Computed values

At the r²SCAN level, the (11-20) surface of Zn3Al (R-3m) (7.0 Å film) shows an average nearest-neighbor distance of 2.604 angstrom, a slab thickness between the outermost nuclei of 5.549 angstrom and a smallest interatomic separation of 2.546 angstrom.
At the r²SCAN level, Fe3As (P6_3/mmc) shows a V/N of 12.7 Å3/atom.
At the r²SCAN level, YBaNO (Pca2_1) shows an electron effective mass of 0.41 m_0.
According to HSE, a neutral fluorine vacancy (site 1 of 4) in PaCs2F7 (C2/c) (40-atom cell) has a calculated maximum gap around the Fermi energy of 5.798 eV, a calculated occupied-unoccupied gap of 0.166 eV, a total magnetic moment per cell of 1 Bohr magnetons and a largest local magnetic moment (spin contribution) of 0.763 Bohr magnetons.
According to r²SCAN, nickel at the palladium position in Ag5Pd (Cmmm) (1 in 6) has a density of states within about 0.4 eV of the Fermi energy of 0.301 states/eV per atom.
At the SevenNet-0 (machine-learned potential) level, orthorhombic GaAgS2 shows a V/N of 22.2 Å3/atom. In experiments on GaAgS2 (I-42d), the volume is 21.30 Å³/atom (diffraction).
According to sX-LDA, the (100) surface of IrTaO4 (C2/m) (17.8 Å film) has a calculated band gap Eg of 2.35 eV.
At the GGA-PBEsol level, Ga2ZnY3 (P-3m1) shows a V/N of 21.8 Å3/atom.
At the HSE12s level, the (11-20) surface of BaPdZn2 (R3m) (4.4 Å film) shows a calculated band gap Eg of 0.00 eV.
At the GGA-PBEsol level, the (110) surface of half-Heusler BiAuCa (9.7 Å film) shows a WF of 3.37 eV.
According to PET-OMat-S (machine-learned potential), the (101) surface of Mn5VTa4 (P4/mmm) (8.8 Å film) has a surface energy σ of 3.15 J/m2.
At the GGA-PBEsol level, a neutral antimony vacancy (next to 1 Ga and 3 In) in ordered In0.8Ga0.2As0.6Sb0.4 (Cm) (30-atom cell) (remark: doubtful: the moment doesn't fit the electron count, so bands are partly filled on this k-mesh) shows a calculated occupied-unoccupied gap of 0.000 eV.
At the r2SCAN+SOC level, neutral antisite indium on the magnesium sublattice (next to 12 Mg) in InMg7 (C2/m) (32-atom cell) shows a density of states within about 0.4 eV of the Fermi energy of 0.388 states/eV per atom.
At the r²SCAN level, Zr4Ti4CuAg3 (I4mm) shows a formation energy per atom of -0.05 eV per atom.
At the PET-MAD-S 1.6 (machine-learned potential) level, Pb3SnTi12 (Imm2) shows a formation energy per atom of -0.17 eV per atom.
At the HSE level, GaPd7As2 (I4/mmm) shows a density of states within about 0.2 eV of the Fermi energy of 0.258 states/eV per atom.
At the GGA-PBEsol level, Si substituting for Al in Ti3ZnAl2 (P4/mmm) (1 in 18) shows an energy of substitution of -0.51 eV.
At the GGA-PBEsol level, phosphorus at the antimony position in AuBaSbSe3 (P2_1/m) (1 in 4) shows a density of states within about 0.4 eV of the Fermi energy of 0.116 states/eV per atom.
At the Stillinger-Weber (force field) level, ordered Hg0.2Zn0.8Te (I-4m2) shows a softest optical mode frequency at q = 0 (negative if unstable) of 35.97 1/cm.
At the r²SCAN level, ordered VSe0.75S0.25 (Pm) shows a formation energy per atom of -0.75 eV per atom.
At the MS0 level, the (11-20) surface of HgLiRbF6 (P312) (10.8 Å film) shows an E_vac − E_CBM of 7.67 eV.
At the DFT-LDA level, phosphorus at the arsenic position (site 2 of 2) in In7As4Sb3 (R3) (1 in 8) (remark: doubtful: it includes the strain energy of another functional's geometry) shows an energy of substitution of 0.03 eV.
According to optB88-vdW, Ag substituting for Ir (site 1 of 3) in La2ScIr4Sb3 (C222) (1 in 12) has a density of states within about 0.4 eV of the Fermi energy of 0.631 states/eV per atom.
At the GGA-PBEsol level, Ti2NbSiC4 (P3m1) shows a density of states within about 0.2 eV of the Fermi energy of 0.454 states/eV per atom, a GH of 64.94 GPa, a polycrystalline Young's modulus (Hill) of 174.5 GPa, a stiffness matrix element C11 of 292.5 GPa, a stiffness matrix element C12 of 132.9 GPa and a stiffness matrix element C13 of 126.4 GPa.
According to HSEsol, the (110) surface of HfCu2Rb2Te4 (C2/m) (11.9 Å film) has an ionization potential of 4.68 eV.
At the GGA-PBEsol level, Ni3CoRu2 (P3m1) shows a formation energy per atom of 0.12 eV per atom.
According to HSE, the (010) surface of Ir3B2 (Fdd2) (9.0 Å film) has a WF of 5.19 eV.
At the GGA-PBEsol level, the (0001) surface of Ga2ZnAu2 (P-3m1) (15.8 Å film) shows a surface energy σ of 0.71 J/m2.
At the PET-OMAD-S (machine-learned potential) level, zirconium at the hafnium position (8-fold site) in In3Hf5 (P6_3/mcm) (1 in 20) shows an energy of substitution of -0.23 eV.
According to HSEsol, MoW2Ta2 (R-3m) has a density of states within about 0.4 eV of the Fermi energy of 0.468 states/eV per atom.
According to GGA-PBEsol, the (110) surface of Al2CuPd2Y3Mg (Amm2) (7.5 Å film) has a density of states within about 0.2 eV of the Fermi energy of 0.687 states/eV per atom.
At the MACE-MPA-0 (machine-learned potential) level, Au3CuBa4As4 (Imm2) shows a vt (polycrystal) of 2.059 km/s and a Debye temperature from elastic constants of 225.1 K.